Calculated properties

compound; space group; system; experiment; functional; remark; result
KNa2Au3SbP; R3m, no. 160; (0001) plane strained biaxially by +1.6%; -; r²SCAN; -; softest optical mode frequency at q = 0 (negative if unstable) 30.71 cm^-1
InSBr; Pmn2_1, no. 31; -; -; BEEF-vdW; -; softest optical mode frequency at q = 0 (negative if unstable) 33.40 cm^-1
Ga2AlN2P; Imm2, no. 44; -; -; PBEsol; -; softest optical mode frequency at q = 0 (negative if unstable) 149.7 cm^-1
RbPBr6; C2/m, no. 12; -; -; HSE06; -; softest optical mode frequency at q = 0 (negative if unstable) 24.23 cm^-1
InGa5As3Sb3; P3m1; +2.4% biaxial strain in the (0001) plane, other dimensions held; -; N12; -; softest optical mode frequency at q = 0 (negative if unstable) 33.54 cm^-1
BaMgPF; P4/nmm, no. 129; -; -; PBEsol; -; "softest optical mode frequency at q = 0 (negative if unstable) 78.98 cm^-1; mean clamped-ion dielectric constant 5.766; static refractive index n(0) averaged over directions 2.401; birefringence Δn (n_e − n_o) -0.342"
wurtzite-derived ZnSiN2; -; (001) plane strained biaxially by +1%; ZnSiN2 (Pna21): refractive index 2.205 (film, at 676.4 nm, along c, TE max guided mode, assumed to be n_z); r²SCAN; -; "softest optical mode frequency at q = 0 (negative if unstable) 143.1 cm^-1; mean clamped-ion dielectric constant 4.815; static refractive index n(0) averaged over directions 2.194"
alpha′-Ag3In; Pm-3m; -; -; PET-OMAD-S (machine-learned potential); -; softest optical mode frequency at q = 0 (negative if unstable) 89.87 cm^-1
Ca4N2HI; R-3m; -; -; PET-OMat-S (machine-learned potential); -; softest optical mode frequency at q = 0 (negative if unstable) 53.06 cm^-1
calcite-type ScBO3; -; -; thermal conductivity 23 W/(m K) (along c, 300 K, absolute steady-state longitudinal heat flow); PBEsol; -; "softest optical mode frequency at q = 0 (negative if unstable) 175.2 cm^-1; κ_l,avg (300 K) 15.14 W/(m·K); lattice contribution to the thermal conductivity normal to the c axis at 300 K 15.68 W/(m·K); lattice thermal conductivity in the c direction at 300 K 14.07 W/(m·K); average κ_L at 300 K (isotopically pure) 15.27 W/(m·K)"
NaCuHgSnSSe3; P1, no. 1; -; -; SevenNet-0 (machine-learned potential); -; softest optical mode frequency at q = 0 (negative if unstable) 24.84 cm^-1
hexagonal GaP; -; under 1.5 GPa; "GaP (F-43m) at ambient pressure: refractive index 3.31 (typical value); GaP (zincblende, F-43m) at ambient pressure: electronic permittivity 9.04"; r²SCAN; -; "softest optical mode frequency at q = 0 (negative if unstable) 80.36 cm^-1; mean clamped-ion dielectric constant 9.125; static refractive index n(0) averaged over directions 3.021"
V4GaAlN2; P-6m2, no. 187; -; -; PET-MAD-S 1.6 (machine-learned potential); -; softest optical mode frequency at q = 0 (negative if unstable) 112.2 cm^-1
BaSbAsO6; P312, no. 149; under 4 GPa; -; HSE06; -; softest optical mode frequency at q = 0 (negative if unstable) 103.2 cm^-1
Na2Li2CaP2; R-3m, no. 166; -0.8% uniaxial deformation along [1-100]; -; r²SCAN; -; "softest optical mode frequency at q = 0 (negative if unstable) 133.0 cm^-1; mean clamped-ion dielectric constant 6.514; static refractive index n(0) averaged over directions 2.552"
YCo2Ge2; I4/mmm, no. 139; (001) plane strained biaxially by -3%; -; HSE06; -; softest optical mode frequency at q = 0 (negative if unstable) 154.2 cm^-1
GaTaSe4; P2/c; on the lattice of InTaSe4; -; PBEsol; doubtful: differences from other cells or methods may come from unequal k-meshes, smearings or other settings; softest optical mode frequency at q = 0 (negative if unstable) -51.17 cm^-1
Pb2Fe2OS2F2; I4/mmm, no. 139; -; -; PBEsol; -; softest optical mode frequency at q = 0 (negative if unstable) 40.65 cm^-1
Hf2VSi2Ge; Cmmm; -; -; HSE06; -; softest optical mode frequency at q = 0 (negative if unstable) 18.90 cm^-1
Ni2RhAl; P4/mmm, no. 123; lattice fixed to that of Pt2RhAl; -; HSE06; -; softest optical mode frequency at q = 0 (negative if unstable) 134.8 cm^-1
AlBN2; Cm, no. 8; (001) plane strained biaxially by -0.75%; -; r2SCAN+rVV10; -; "softest optical mode frequency at q = 0 (negative if unstable) 247.4 cm^-1; κ_l,avg (300 K) 224.1 W/(m·K); average κ_L at 300 K (isotopically pure) 231.9 W/(m·K)"
Mg2Sc2Ir4B; I4/mmm, no. 139; -; -; PET-OMat-S (machine-learned potential); -; softest optical mode frequency at q = 0 (negative if unstable) 84.41 cm^-1
Ge4SSeTe2; R3m, no. 160; -1.5% (0001) biaxial strain, out-of-plane dimension fixed; -; PBEsol; -; softest optical mode frequency at q = 0 (negative if unstable) 56.09 cm^-1
HOF; P2_12_12_1, no. 19; -; -; r2SCAN+D3(BJ); -; softest optical mode frequency at q = 0 (negative if unstable) 81.14 cm^-1
HfCrPt4; Pmmm; -; -; HSE06; "not the ground state; doubtful: the run may have ended in a false, metastable or unconverged electronic or spin state"; softest optical mode frequency at q = 0 (negative if unstable) -195.3 cm^-1
Al2PSb; P3m1; +1.5% uniaxial strain along [11-20]; -; PBEsol; -; "softest optical mode frequency at q = 0 (negative if unstable) 59.68 cm^-1; κ_l,avg (300 K) 25.92 W/(m·K); lattice contribution to the thermal conductivity normal to the c axis at 300 K 29.55 W/(m·K); lattice thermal conductivity in the c direction at 300 K 18.65 W/(m·K); average κ_L at 300 K (isotopically pure) 26.33 W/(m·K)"
Re5Ga; Cmmm; +3% biaxial strain in the (100) plane, other dimensions held; -; r²SCAN; -; softest optical mode frequency at q = 0 (negative if unstable) 23.23 cm^-1
Sc2O2Se; P-3m1; -3% uniaxial strain along [0001]; -; r²SCAN; -; softest optical mode frequency at q = 0 (negative if unstable) 163.7 cm^-1
wurtzite CdSe; P63mc; -0.8% biaxial strain in the (11-20) plane; "unstrained CdSe (P63mc): thermal conductivity 9 W/(m K) (295 K); unstrained CdSe (hexagonal, point group 6mm, P63mc): thermal conductivity 6.2 W/(m K) (single crystal, in the basal plane, 293 K), thermal conductivity 6.9 W/(m K) (single crystal, along c, 293 K)"; r²SCAN; -; "softest optical mode frequency at q = 0 (negative if unstable) 33.02 cm^-1; κ_l,avg (300 K) 7.665 W/(m·K); lattice contribution to the thermal conductivity normal to the c axis at 300 K 7.551 W/(m·K); lattice thermal conductivity in the c direction at 300 K 7.894 W/(m·K); average κ_L at 300 K (isotopically pure) 7.879 W/(m·K)"
Sr2PtH4; I4/mmm; +2% biaxial strain in the (001) plane, other dimensions held; -; LDA+SOC; -; softest optical mode frequency at q = 0 (negative if unstable) 83.31 cm^-1
SrAg2Ga2; I4/mmm; -; -; PET-MAD-S 1.6 (machine-learned potential); doubtful: it relaxed to a cell whose proportions differ from the given one's by over 8%; softest optical mode frequency at q = 0 (negative if unstable) 60.47 cm^-1
CaSnTe2; P4/mmm, no. 123; -; -; r²SCAN; -; softest optical mode frequency at q = 0 (negative if unstable) -40.41 cm^-1